Compound  Symmetry  System  Method  Remark  Result  expt.
trigonal GaYP2  P3m1  -  DFT-r2SCAN  -  E_form -0.74 eV atom⁻¹  -
L21 Ru2FeSi  -  -  DFT-PBE  doubtful  near-Fermi-level density of states (DOS, window half-width ≈ 0.2 eV) 0.662 states/eV per atom; average electron speed at the Fermi level 3.296 10⁵ m/s; maximum site-projected spin moment 2.933 μB  ordered moment = 3.7 μB (Heusler, L21/B2, for Fe, 4.2 K)
rhombohedral Hg2SeTe  R3m  -  DFT-r2SCAN  -  compression modulus 44 GPa  -
tetragonal lanthanum copper oxyselenide (LaCuOSe)  P4/nmm  +3% equibiaxial strain in (001)  DFT-PBEsol  without LO-TO splitting  highest-frequency Γ mode without LO–TO splitting 412 cm⁻¹  -
orthorhombic BaSrZr2O6  Pmm2  -1.5% equibiaxial strain in (001)  HSEsol  -  calculated bandgap energy 4.84 eV  -
LiLaRu2O6  Imm2  -  DFT-PBEsol  -  net magnetization 0.11 μ_B/atom  -
trigonal yttrium scandate (YScO3)  P3m1  -  DFT-PBEsol  without LO-TO splitting  highest-frequency Γ mode without LO–TO splitting 555 cm⁻¹  -
tetragonal SrCdPF  P4/nmm  using the BaCdPF cell parameters  revPBE+SOC  -  calculated bandgap energy 0.98 eV  -
GePH6F  -  atomically thin sheet  DFT-PBEsol  doubtful  ionization energy 7.24 eV  -
CrZn3Tl2Se4  P-4m2  -  rev-vdW-DF2  -  near-Fermi-level density of states (DOS, window half-width ≈ 0.2 eV) 0.430 states/eV per atom; spin polarization near the Fermi level -8.12 %; maximum site-projected spin moment 3.619 μB  -
trigonal InAl5N5Sb  P3m1  -2% equibiaxial strain in (0001)  DFT-PBEsol  -  near-Fermi-level density of states (DOS, window half-width ≈ 0.4 eV) 0.131 states/eV per atom; ⟨σ∥⟩ (tension positive) -6.604 GPa  -
B20 rhodium germanide  P2_13  -  DFT-PBEsol  -  volume 14.4 A^3/atom  RhGe (Pnma): volume = 15.01 Å³/atom (diffraction)
trigonal Cd2SSe  P3m1  uniaxially strained by +0.75% along [0001]  Stillinger-Weber (force field)  without LO-TO splitting  highest-frequency Γ mode without LO–TO splitting 362 cm⁻¹  -
Bi2SeTe2  -  atomically thin sheet  DFT-PBEsol  doubtful  ionization energy 5.38 eV  -
SnSeTe  -  sheet, on the lattice of WSeTe  DFT (LDA)  doubtful  work function 5.70 eV  -
trigonal rubidium hexafluorostannate (Rb2SnF6)  P-3m1  -  DFT-PBE  -  E_form -2.74 eV atom⁻¹  -
rhombohedral InGaPAs  R3m  uniaxially strained by +1.5% along [0001]  DFT-PBEsol  -  volume 24.2 A^3/atom  -
Cr8Fe3Ge3Si2  Pm-3m  -  DFT-PBE  -  net magnetization 0.20 μ_B/atom  -
CsCl-type MnHg  Pm-3m  -3% equibiaxial strain in (111)  DFT-PBE  -  volume 17.4 A^3/atom  unstrained MnHg (Pm-3m): volume = 18.38 Å³/atom (diffraction)
stannite silver zinc tin sulfide  -  -0.75% equibiaxial strain in (110)  DFT-PBEsol  -  E_strained − E_unstrained 0.855 meV/atom; ⟨σ∥⟩ (tension positive) -0.763 GPa  -
orthorhombic InGaAl2N4  Aem2  -  PET-OMAD-S (machine-learned potential)  -  volume 11.8 A^3/atom  -
trigonal W2MoTaN4  P3m1  -3.6% uniaxial deformation along [1-100], cell otherwise fixed  DFT-PBE  -  near-Fermi-level density of states (DOS, window half-width ≈ 0.2 eV) 0.301 states/eV per atom; E_strained − E_unstrained 28.04 meV/atom; stress along the uniaxial loading direction (positive for tension) -25.59 GPa  -
orthorhombic TaNbMoP3  Amm2  uniaxially strained by +1% along [100]  PET-MAD-S 1.6 (machine-learned potential)  -  volume 15.4 A^3/atom  -
tetragonal CdHgSe2  P-4m2  -  Stillinger-Weber (force field)  without LO-TO splitting  highest-frequency Γ mode without LO–TO splitting 243 cm⁻¹  -
rhombohedral AsMn2SbO6  R3m  +1.5% equibiaxial strain in (0001)  DFT-PBEsol  -  net magnetization 0.80 μ_B/atom  -
hexagonal InGaS2  P6_3mc  -  vdW-DF-cx  -  lowest zone-centre optic mode frequency (negative when imaginary) 20.73 cm⁻¹  -
orthorhombic NbZr2O6  Immm  -1.6% equibiaxial strain in (001)  PET-MAD-S 1.6 (machine-learned potential)  -  E_strained − E_unstrained 8.464 meV/atom; ⟨σ∥⟩ (tension positive) -8.114 GPa  -
trigonal In4N3P  P3m1  -  rSCAN  -  near-Fermi-level density of states (DOS, window half-width ≈ 0.2 eV) 0.079 states/eV per atom  -
monoclinic TaNbMo2  P2/m  -  DFT (LDA)  -  near-Fermi-level density of states (DOS, window half-width ≈ 0.2 eV) 0.615 states/eV per atom; average electron speed at the Fermi level 6.447 10⁵ m/s  -
hexagonal cadmium sulphide (CdS)  P6_3mc  -  PBE+U  -  electron effective mass m* 0.13 mₑ  CdS (phase not stated): electron mass = 0.2 m_e (isotropic)
tetragonal Sr2HfTiO6  P4/mmm  -  DFT-PBEsol  -  mass density 6.463 g/cm^3; average distance from each atom to its closest neighbor 2.137 Å; lattice parameter a 5.640 Å; lattice constant c 4.019 Å; average of the 6 shortest interatomic distances from the Hf site 2.035 Å  -
hexagonal KTiPBr2  P-6m2  using the KHfPBr2 cell parameters  PET-MAD-S 1.6 (machine-learned potential)  -  compression modulus 28 GPa  -